Simulation summary

L10 FePt was studied in DFT-PBEsol, where its V/N equals 13.4 A^3/atom. When it is measured, the volume is 13.70 Å³/atom (diffraction).

LiAgGa2Te4 (space group I-4) (+2.4% uniaxial strain parallel to [110]) was studied in r2SCAN+D4, where its E_strain equals 2.099 meV atom⁻¹ and its σ (uniaxial, tension positive) equals 0.926 GPa.